crystal; symmetry; case; method; remark; result; measured
ordered In₀.₅Ga₀.₅Te₀.₅Se₀.₅; Ima2, No. 46; -; DFT-PBEsol; doubtful: the cell and its end members may not have kept one structure; energy of mixing from InGaSe2 and InGaTe2 in the I4/mcm structure 10.38 meV/atom; -
ordered Mg₀.₆Zn₀.₄O(100) surface; C2/m, No. 12; 8.7-Å-thick slab; DFT-PBEsol; -; surface energy 2.62 J/m²; -
CdMnS2; R3m; -; DFT-PBEsol; -; "lattice constant a 4.026 Å; lattice constant c 19.53 Å"; -
Zn₃STe₂(112̄0) surface; P3m1, No. 156; 8.3-Å-thick slab; rSCAN; -; ionization potential 5.69 eV; -
ordered W₀.₅Mo₀.₅Se₁.₇₅Te₀.₂₅; Cm, No. 8; -; r²SCAN+rVV10; -; "lattice constant a 27.24 Å; lattice constant b 3.333 Å; lattice constant c 5.766 Å"; -
W₂TaMoSe₈; -; 2D sheet; DFT-r2SCAN; -; work function 5.50 eV; -
cubic BaTiO₃; -; -; DFT (LDA); -; volume 12.3 Å³ per atom; volume = 12.87 Å³/atom (diffraction)
ZnGeO₃; Ibam, No. 72; -; rigid-ion Morse (force field); -; volume 13.9 Å³ per atom; -
ordered Na₂AgSb₀.₅As₀.₅; Amm2, No. 38; -; DFT-PBE; -; energy of formation -0.37 eV per atom; -
Al; Fm-3m; (001) surface, 6.0 Å film; DFT-PBEsol; -; surface energy 1.09 J/m²; Al (Fm-3m): mean surface energy = 1.14 J/m² (at 23-32% of melting temperature, possibly oxidized surface, void annealing)
Li₂AuP(0001) surface; P6₃/mmc, No. 194; 15.6-Å-thick slab; DFT-PBE; -; surface energy 0.40 J/m²; -
WMoO2S2; P-6m2; under -1% of biaxial strain in the (0001) plane (on the ordered crystal's own axes); PBE+D3(BJ); -; density of states within about 0.4 eV of the Fermi level 0.136 states/eV per atom; -
FeB-type YNi(010) surface; Pnma, No. 62; 6.1-Å-thick slab; DFT-PBEsol; -; work function 3.55 eV; -
NiClBr; R3m, No. 160; 2D sheet, 1-layer slab; DFT-r2SCAN; doubtful; ionization potential 6.61 eV; -
TiNbO₄(100) surface; I4̄m2, No. 119; 3.9-Å-thick slab; DFT-PBEsol; -; density of states within about 0.2 eV of the Fermi level 0.389 states/eV per atom; -
YTaO₄(100) surface; P2₁, No. 4; 10.2-Å-thick slab; DFT-PBEsol; -; electron affinity 3.88 eV; -
MgAg2; Immm; -; PET-OMAD-S (machine-learned potential); -; lowest optical phonon at the zone centre (negative if imaginary) 110.7 cm⁻¹; -
pyrite-type ZnSe₂(110) surface; -; 8.8-Å-thick slab; DFT-PBEsol; -; surface energy 0.42 J/m²; -
ordered Cs₀.₅Rb₀.₅I; R3̄m, No. 166; neutral I monovacancy, supercell of 28 atoms; PBEsol0; -; "theoretical widest gap near the Fermi level 3.758 eV; theoretical gap between filled and empty levels 0.981 eV; largest spin moment on one atom 0.006 μB"; -
ScTaO₄; Pc, No. 7; -; DFT-r2SCAN; -; "theoretical widest gap near the Fermi level 3.498 eV; theoretical gap between filled and empty levels 3.498 eV"; -
SiC(100) surface; Ama2, No. 40; 7.2-Å-thick slab; optB86b-vdW; doubtful: it includes the strain energy of another functional's geometry; surface energy 0.75 J/m²; SiC (phase not stated): mean surface energy = 2.8 J/m² (ceramic)
Ti₂PtNiSi₂; P2₁/m, No. 11; -; DFT-PBEsol; -; volume 13.7 Å³ per atom; -
L12 Ni3Fe; Pm-3m; (111) surface, 6.1 Å film; DFT (LDA); -; "density of states within about 0.2 eV of the Fermi level 1.077 states/eV per atom; spin polarisation near the Fermi level -60.11 %; largest spin moment on one atom 2.873 μB"; -
B1 PbTe(110) surface; -; 11.4-Å-thick slab; DFT (LDA); -; electron affinity 4.56 eV; PbTe (Fm-3m): electron affinity = 4.6 eV